Simulation summary

- Pt5Eu (P6/mmm): r²SCAN bulk modulus 187 GPa
- TcV4As4 (I4/m): r²SCAN bulk modulus 127 GPa
- BeCuGeO4 (Pccm): r²SCAN formation energy -1.8 eV per atom
- strontium tetraborate (P1): GGA-PBE magnetic moment 0.0 μB per atom
- wolframite-type GaTaO4 (P2/c): r²SCAN computed least direct gap 4.28 eV
- CrMg2N3 (Cmc2_1): r²SCAN bulk modulus 103 GPa
- Ti2Be2N3 (R-3m): r²SCAN volume 8 Å³ per atom
- MnCo3Se8 (R-3): r²SCAN volume 18 Å³ per atom
- NiMg3O4 (Pm-3m), transition: Néel: PBE+U linear response, Monte Carlo Néel temperature by linear response 337 K
- Mn11SiO24 (P2): r²SCAN+U formation energy -1.9 eV per atom
- SeIBr (R3): HSE computed least direct gap 2.02 eV
- VLi2IO7 (P-1): r²SCAN+U formation energy -1.6 eV per atom
- KMnF4 (P21/c): GGA-PBE formation energy -2.6 eV per atom
- InMnOF3 (Amm2): r²SCAN+U formation energy -2.6 eV per atom
- CoWP (Pnma): r²SCAN density 12.68 g/cm³, energy above competing phases 7 meV/atom, cohesive energy 5.73 eV/atom, states at Fermi level 0.37 per eV per atom
- SrFeO4B (P-6): r²SCAN+U density 4.29 g/cm³, energy above competing phases 20 meV/atom
- MoLiO2 (C2/c): r²SCAN magnetic moment 0.0 μB per atom
- KAu3Te2 (P-3m1): r²SCAN+rVV10 computed band gap 0.9 eV
- CuThGe (P6_3/mmc): r²SCAN volume 21 Å³ per atom
- Bi2CoFeO6 (I4mm): PBE+U largest atomic moment 3.59 μB, magnetisation 0.00 T, lead of parallel spins over the best other order -162 meV per magnetic atom
- Cu2SrB2C (I4/mmm): r²SCAN formation energy -0.1 eV per atom
- manganese sesquioxide (Cc): r²SCAN+U computed band gap 0.1 eV; vs experiment: Mn2O3 (ζ, perovskite, P-1): band gap 0.45 eV (direct)
- zinc-blende CoO (F-43m): r²SCAN volume 11 Å³ per atom; vs experiment: CoO (Fm-3m): volume 9.65 Å³/atom (diffraction)
- Cr2MnO6 (P2_1): r²SCAN+U largest atomic moment 2.69 μB, magnetisation 0.96 T, size of the spin polarisation at Fermi level 100 %, lead of parallel spins over the best other order 27 meV per magnetic atom